Compound; Symmetry; Case; lab value; Functional; Remark; Result
Ni2Cu2InSb; P-6m2; -; -; r2SCAN; -; density of states within about 0.2 eV of the Fermi energy 0.236 states/eV per atom
In5Ga3As5Sb3; R3m; +1.2% biaxial strain in the (0001) plane; -; r2SCAN; -; "lattice parameter a 4.382 Å; lattice parameter c 84.77 Å; density 5.382 g cm⁻³; average nearest-neighbour interatomic distance 2.623 Å; longest As bond length in the first coordination shell 2.671 Å; perpendicular strain ε⊥ along the (0001) normal -0.672 %"
RuNi4Al5; P4/mmm; +0.75% uniaxial strain along [001]; -; OFR2; -; density of states within about 0.2 eV of the Fermi energy 0.458 states/eV per atom
LiIn₂F₆; P321, #150; -; -; r2SCAN; -; density of states within about 0.2 eV of the Fermi energy 0.139 states/eV per atom
CrCo₄Ga₃; P4/mmm, #123; -; -; PBEsol; without LO-TO splitting; highest-frequency Γ mode without LO–TO splitting 306 cm-1
Mg₂Zn₄Se₅Te; Cm, #8; -; -; GW (G₀W₀@r²SCAN); -; calculated E_gap 2.45 eV
Ti₅Se₄; I4/m, #87; -; -; r2SCAN; -; B0 90 GPa
Li₇TaO₆; R3, #146; -; -; SCAN; -; median optical excitation energy 9.648 eV
Ag₂Cu₂O₃; I4₁/amd, #141; at a pressure of 3 GPa; -; WC; doubtful; "density of states within about 0.4 eV of the Fermi energy 0.446 states/eV per atom; maximum site-projected spin moment 0.000 Bohr magnetons"
cobalt phosphorus trisulfide; C2/m, #12; -; -; rev-vdW-DF2; -; formation energy -0.36 eV/atom
SrCaCu₂As₂; P3̄m1, #164; -; -; PET-OMAD-S (machine-learned potential); -; "Hill-averaged shear modulus GH 43.90 GPa; modulus of elasticity (Hill average) 106.9 GPa; c11 153.8 GPa; c12 40.25 GPa; c13 32.00 GPa; c33 80.11 GPa"
V₂PdAsS₄; P312, #149; -; -; PBEsol+DMFT; -; "highest long-lived on-site d-electron moment in the paramagnetic (PM) phase 0.189 Bohr magnetons; maximum equal-time d-shell moment 1.803 Bohr magnetons; quasiparticle mass enhancement 1.207"
Ga₄TiO₈; C2/m, #12; -; -; PET-OMat-S (machine-learned potential); -; mean atomic volume 11.6 Å³/atom
Mn₂Fe₃Ge; P6₃/mmc, #194; -; -; PBEsol; -; formation energy 0.03 eV/atom
CoPd4Zn; P4/mmm; at 12 GPa; -; r2SCAN; -; mean atomic volume 13.2 Å³/atom
CdAc₂O₄; I4/mmm, #139; -; -; PBEsol; -; mean atomic volume 16.5 Å³/atom
ZrTa₂Ti₃Sn₃; Amm2, #38; -; -; r2SCAN; -; formation energy -0.22 eV/atom
ZrTi₂Pt₂NiGe₃; Imm2, #44; -; -; r2SCAN; -; mean atomic volume 17.3 Å³/atom
GeWS₂Se₂; P3̄m1, #164; -; -; RPA@r²SCAN; -; formation energy -0.35 eV/atom
scheelite-type yttrium orthovanadate; I4₁/a, #88; at a pressure of 3 GPa; YVO4 (I41/amd) at ambient pressure: volume = 13.28 Å³/atom (diffraction); r2SCAN; -; mean atomic volume 11.6 Å³/atom
Cu2CdSiSe2Te2; C2; on the lattice of Cu2CdSiS2Te2; -; r2SCAN; -; "average nearest-neighbour interatomic distance 2.390 Å; average distance from the Se site to its 4 nearest neighbors 2.399 Å"
CsNiRhCl₆; P3̄1m, #162; +4.5% [112̄0]/[11̄00] shear strain; -; BEEF-vdW; -; magnetization M 0.19 μB per atom
ordered GaTe₀.₅Se₀.₅; P6₃mc, #186; -; GaTe0.5Se0.5 (alloy, monoclinic, C2/m): band gap = 1.8 eV (nanostructure, photoluminescence); HSE06+D3; -; calculated E_gap 1.32 eV
Mg₂MnBr₆; R3̄, #148; -; -; PBEsol+DMFT; -; "highest long-lived on-site d-electron moment in the paramagnetic (PM) phase 4.867 Bohr magnetons; maximum equal-time d-shell moment 4.881 Bohr magnetons"